First-principles data

According to SevenNet-0+D3(BJ) (machine-learned potential), Ag2InF5 in Cmcm (-1% (010) biaxial strain) has a volume per atom of 17.8 Å³/atom.
At the GGA-PBEsol level, LiHg2GaTe4 in I-42m shows a volume per atom of 31.9 Å³/atom.
According to r2SCAN+rVV10, Ga2B4As3Sb3 in P3m1 has a volume per atom of 18.8 Å³/atom.
At the MACE-MPA-0 (machine-learned potential) level, Nb4ZnC2As in P-6m2 (-0.75% (0001) biaxial strain) shows a volume per atom of 14.7 Å³/atom.
Measurements on unstrained IrSn2 (Fm-3m) find a volume of 21.22 Å³/atom (diffraction). At the BLYP level, IrSn2 in Fm-3m (+1.6% biaxial strain in the (001) plane) shows a volume per atom of 24.2 Å³/atom.
When unstrained SrZnF4 (I41/a) is measured, the volume is 14.42 Å³/atom (diffraction). At the GGA-PBEsol level, SrZnF4 in I41/a (+1% biaxial strain in the (100) plane) shows a volume per atom of 14.4 Å³/atom.
According to HSE06+D3, C2F4 in P21/c (at 2 GPa) has a volume per atom of 11.4 Å³/atom.
At the rVV10 level, C28H24N2O4Te4 in P-1 shows a volume per atom of 11.3 Å³/atom.
According to r2SCAN meta-GGA, LaNi in P63/mmc has a volume per atom of 23.0 Å³/atom.
Measurements on LaCuSO (P4/nmm) find a volume of 17.00 Å³/atom (diffraction). At the MACE-MPA-0 (machine-learned potential) level, LaCuSO in R3m shows a volume per atom of 22.9 Å³/atom.
According to HSE06 hybrid DFT, CuAlSTe in Pmm2 has a volume per atom of 22.7 Å³/atom.
At the PET-OMat-S (machine-learned potential) level, AlMoN2 in P-3m1 shows a volume per atom of 9.3 Å³/atom.
According to r2SCAN meta-GGA, MgHgZn2Te4 in Ama2 has a volume per atom of 31.5 Å³/atom.
At the GGA-PBEsol level, Ni3Pt5Si4 in I-42m (I-42m order with 75% unlike pairs) shows a volume per atom of 14.1 Å³/atom.
At the r2SCAN+SOC level, Y2LuHf3Ir6 in Immm shows a volume per atom of 18.3 Å³/atom.
At the PET-OMat-S (machine-learned potential) level, TaSi7C8 in P3m1 shows a volume per atom of 11.0 Å³/atom.